DFT results

We ran DFT (PBEsol) on MoPt2-type VNi2 (under uniaxial strain of +4.5% in the [100] direction) and found that its density of electronic states g(E) within roughly 0.2 eV on either side of the Fermi level is 0.881 states/eV per atom, its average band velocity magnitude at EF is 3.073 10⁵ m/s, its strain energy Es is 9.557 meV atom⁻¹ and its uniaxial stress (tension positive) is 5.086 GPa. When Pt3Ag (space group Cmmm) (-0.5% uniaxial strain along [001]) is calculated with DFT (PBEsol), the density of electronic states g(E) within roughly 0.2 eV on either side of the Fermi level is 0.876 states/eV per atom, the strain energy Es is 0.350 meV atom⁻¹ and the uniaxial stress (tension positive) is -1.495 GPa. When ScRuZn2 (space group Fm-3m) is calculated with r2SCAN meta-GGA, the density of electronic states g(E) within roughly 0.2 eV on either side of the Fermi level is 1.000 states/eV per atom and the average band velocity magnitude at EF is 3.639 10⁵ m/s. We ran r2SCAN meta-GGA on monoclinic TaPtS4 (space group P2/m) and found that its density of electronic states g(E) within roughly 0.2 eV on either side of the Fermi level is 0.530 states/eV per atom. We ran DFT (PBEsol) on tetragonal LuNi2B2C (space group I4/mmm) and found that its density of electronic states g(E) within roughly 0.2 eV on either side of the Fermi level is 0.485 states/eV per atom. Measurements on NbN (Fm-3m) find a shear modulus of 165 GPa (Voigt average of elastic constants measured by neutron scattering), a Young's modulus of 400 GPa (sound velocity) and a Poisson's ratio of 0.26 (sound velocity). When cubic NbN is calculated with r2SCAN meta-GGA, the density of electronic states g(E) within roughly 0.2 eV on either side of the Fermi level is 0.439 states/eV per atom, the average band velocity magnitude at EF is 8.755 10⁵ m/s, the Voigt–Reuss–Hill shear modulus is 135.3 GPa, the E_VRH is 356.6 GPa, the energy per atom referenced to the WC-type structure is 223.3 meV atom⁻¹ and the Poisson's ratio from the Hill-averaged bulk and shear moduli is 0.317. When WC-type MoN is calculated with PBE+D3(BJ), the density of electronic states g(E) within roughly 0.2 eV on either side of the Fermi level is 0.541 states/eV per atom and the energy per atom referenced to the NiAs-type structure is 92.51 meV atom⁻¹. We ran DFT (PBEsol) on trigonal TaVCN (space group P3m1) (+1.5% biaxial strain parallel to (10-10)) and found that its density of electronic states g(E) within roughly 0.2 eV on either side of the Fermi level is 0.685 states/eV per atom, its average band velocity magnitude at EF is 2.804 10⁵ m/s, its strain energy Es is 9.628 meV atom⁻¹ and its average in-plane stress (tensile positive) is 10.24 GPa. We ran DFT (PBE) on trigonal NbSi2C2Sn (space group P3m1) and found that its density of electronic states g(E) within roughly 0.2 eV on either side of the Fermi level is 0.688 states/eV per atom. We ran DFT (PBE) on Sc2MnS4Cl2 (space group I4/mmm) (+2.25% shear strain between [110] and [001]) and found that its density of electronic states g(E) within roughly 0.2 eV on either side of the Fermi level is 0.552 states/eV per atom, its maximum local spin moment is 3.300 μB, its strain energy Es is -1.975 meV atom⁻¹ and its shear stress σs is 0.000 GPa. We ran r2SCAN meta-GGA on tetragonal TaNbCN (space group P4/mmm) (+1.2% biaxial strain parallel to (001)) and found that its density of electronic states g(E) within roughly 0.2 eV on either side of the Fermi level is 0.395 states/eV per atom, its average band velocity magnitude at EF is 8.885 10⁵ m/s, its strain energy Es is 7.394 meV atom⁻¹ and its average in-plane stress (tensile positive) is 9.085 GPa. We ran DFT-LDA on hexagonal La2AgCuSi2 (space group P-6m2) (under uniaxial strain of +1.6% in the [0001] direction) and found that its density of electronic states g(E) within roughly 0.2 eV on either side of the Fermi level is 0.687 states/eV per atom. We ran DFT-LDA on orthorhombic Ge2ZrNbO6 (space group Pmm2) and found that its density of electronic states g(E) within roughly 0.2 eV on either side of the Fermi level is 0.221 states/eV per atom. We ran DFT (PBEsol) on a sheet of CoCrS2Br2 and found that its density of electronic states g(E) within roughly 0.2 eV on either side of the Fermi level is 0.220 states/eV per atom, its spin polarization around the Fermi energy is 30.25 % and its maximum local spin moment is 2.511 μB. We ran DFT (PBE) on orthorhombic VTi3Si2Ge2 (space group Pmmm) and found that its density of electronic states g(E) within roughly 0.2 eV on either side of the Fermi level is 0.682 states/eV per atom. We ran DFT (PBE) on gamma-Nb4N3 and found that its density of electronic states g(E) within roughly 0.2 eV on either side of the Fermi level is 0.403 states/eV per atom. We ran DFT (PBEsol) on a sheet of MoReS2Se2 (+1.6% biaxial strain in its plane) and found that its density of electronic states g(E) within roughly 0.2 eV on either side of the Fermi level is 0.593 states/eV per atom. We ran DFT (PBE) on orthorhombic Ru3Ni (space group Immm) (pressure: 4.5 GPa) and found that its density of electronic states g(E) within roughly 0.2 eV on either side of the Fermi level is 1.085 states/eV per atom and its average band velocity magnitude at EF is 3.530 10⁵ m/s. When hexagonal Na2GaBC2 (space group P-6m2) is calculated with DFT (PBEsol), the density of electronic states g(E) within roughly 0.2 eV on either side of the Fermi level is 0.143 states/eV per atom. We ran TPSS on NbSiC2 (space group P3m1) and found that its density of electronic states g(E) within roughly 0.2 eV on either side of the Fermi level is 0.238 states/eV per atom. We ran DFT (PBEsol) on orthorhombic WTiO4 (space group Cmmm) and found that its density of electronic states g(E) within roughly 0.2 eV on either side of the Fermi level is 0.584 states/eV per atom, its Voigt–Reuss–Hill shear modulus is 112.5 GPa and its E_VRH is 294.3 GPa. When trigonal AuNiPdGe (space group P3m1) (at the lattice parameters of AuNiPdSn) is calculated with LAK (remark: doubtful), the density of electronic states g(E) within roughly 0.2 eV on either side of the Fermi level is 0.422 states/eV per atom and the average band velocity magnitude at EF is 4.913 10⁵ m/s. When trigonal ZrNb2N3 (space group P-3m1) (at the lattice parameters of TiNb2N3) is calculated with r2SCAN meta-GGA, the density of electronic states g(E) within roughly 0.2 eV on either side of the Fermi level is 0.373 states/eV per atom. We ran DFT-LDA on rhombohedral ScHfH4 (space group R-3m) and found that its density of electronic states g(E) within roughly 0.2 eV on either side of the Fermi level is 0.222 states/eV per atom.